Calculated properties

| crystal | space group | system | measured | theory | remark | result |
|---|---|---|---|---|---|---|
| Ba2Ga3Si | No. 191 | -2% biaxial strain parallel to (11-20) | - | optPBE-vdW | - | density of states within about 0.4 eV of the Fermi level 0.495 states/eV per atom; energy relative to the unstrained cell 6.975 meV/atom; mean in-plane stress, positive in tension -2.029 GPa |
| Ba2CN2BrCl | No. 8 | - | - | WC | - | energy of mixing from Ba2CN2Br2 and Ba2CN2Cl2 in the C2/m structure 5.7 meV/atom |
| In2AlN3 | No. 164 | -2.4% biaxial strain parallel to (0001) | - | SCAN | - | volume 11 Å³/atom |
| V2O5 | No. 2 | - | V2O5 (Pmmn): smallest direct gap = 2.3 eV (powder, diffuse reflectance) | DD-r2SCANH | - | theoretical smallest direct gap 3.878 eV |
| SrRu2SiGe | No. 107 | - | - | r2SCAN+D3(BJ) | - | volume 18 Å³/atom |
| ordered Cd0.25Hg0.25Zn0.5Te | No. 156 | - | - | Stillinger-Weber (force field) | - | elastic constant C44 15.58 GPa; Poisson's ratio (Hill average) 0.326; longitudinal speed of sound in a polycrystal 3.395 km/s; transverse speed of sound in a polycrystal 1.724 km/s; elastic Debye temperature 183.2 K |
| cubic perovskite CsMgCl3 | No. 221 | - | CsMgCl3 (P63/mmc): band gap = 8.5 eV | rSCAN | - | theoretical smallest direct gap 5.173 eV |
| YBi3Se4F4 | No. 156 | - | - | r2SCAN+rVV10+SOC | - | hole mass (harmonic mean over directions) 1.277 m_e; energy of mixing from BiSeF and YSeF in the P3m1 structure -25.86 meV/atom |
| Ta8Hg | I4/mmm | - | - | PBEsol | - | density of states within about 0.2 eV of the Fermi level 0.817 states/eV per atom; shear modulus (Hill average) 44.79 GPa; Young's modulus (Hill average) 125.1 GPa; elastic constant C11 228.3 GPa; elastic constant C12 216.0 GPa; elastic constant C13 161.5 GPa |
| Sc2BiS4 | No. 12 | - | - | HSE06 | - | density of states within about 0.2 eV of the Fermi level 0.076 states/eV per atom |
| Zr6Al2GaN3 | C2/m | - | - | AM05 | doubtful: it includes the strain energy of another functional's geometry | energy of mixing from Zr2GaN and Zr2AlN in the R-3m structure 3.427 meV/atom |
| Cs2SnCd2Te4 | No. 12 | - | - | r2SCAN | - | volume 39 Å³/atom |
| ordered Mg0.5Cd0.25Zn0.25Se0.5S0.5 | No. 5 | - | - | HSE06 | - | volume 24 Å³/atom |
| SrRuNi | No. 74 | - | - | SCAN | doubtful: it includes the strain energy of another functional's geometry | formation energy 0.2 eV/atom |
| Ca4ZnAl | No. 123 | - | - | PET-OMat-S (machine-learned potential) | - | lowest optical phonon at the zone centre (negative if imaginary) 59.77 cm⁻¹ |
| HfCu3Se4 | No. 215 | - | - | r2SCAN | - | volume 23 Å³/atom |
| Re2CoZn | P4mm | - | - | r2SCAN | - | net magnetic moment 0.4 μB/atom |
| RbYIn2Cl6 | No. 146 | - | - | HSE06+BSE | - | binding energy of the lowest direct exciton 0.958 eV; energy of the lowest bright exciton 3.538 eV; refractive index at 589 nm with excitons 2.106 |
| half-Heusler NbIrSn | - | - | - | HSE06 | - | theoretical band gap 1.3 eV |
| Sc4SbTe4 | No. 12 | [001] axis strained uniaxially by -2% | - | N12 | - | volume 26 Å³/atom |
| Ca2RhLiN | No. 123 | lattice fixed to that of Ca2RhAgN | - | HSE06 | - | density of states within about 0.2 eV of the Fermi level 0.401 states/eV per atom |
| Ru4NiPd3P4 | No. 215 | - | - | BEEF-vdW | - | volume 14 Å³/atom |
| pyrochlore La2Zr2O7 | - | - | - | HSE06 | - | theoretical band gap 5.7 eV |
| MnRh2 | No. 12 | lattice fixed to that of MnPd2 | - | SevenNet-0 (machine-learned potential) | without LO-TO splitting | highest zone-center phonon frequency 196 cm-1 |
| AlB2-type YB2 | P6/mmm | - | - | vdW-DF-cx | - | density of states within about 0.4 eV of the Fermi level 0.348 states/eV per atom |
| Ba2Cl5 | No. 72 | - | - | HSE06 | - | volume 28 Å³/atom |
| MoPtAl2 | No. 123 | - | - | SevenNet-l3i5 (machine-learned potential) | - | volume 15 Å³/atom |
| Y2GaSi2 | No. 71 | - | - | PBEsol | - | longitudinal speed of sound in a polycrystal 5.646 km/s; transverse speed of sound in a polycrystal 3.276 km/s; elastic Debye temperature 399.9 K |
| Ti6Zn4AlCd | C2/m | - | - | PET-OMat-S (machine-learned potential) | - | bulk modulus 103 GPa |
| BaC2 | No. 15 | lattice fixed to that of SrC2 | - | TASK | - | theoretical band gap 2.1 eV |
| ordered Zn0.5Cd0.25Hg0.25S0.75Se0.25 | No. 6 | +2.4% biaxial strain parallel to (001) | - | PBEsol | without LO-TO splitting | highest zone-center phonon frequency 301 cm-1 |
| L10 VIr | - | - | - | r2SCAN-L | - | formation energy -0.5 eV/atom |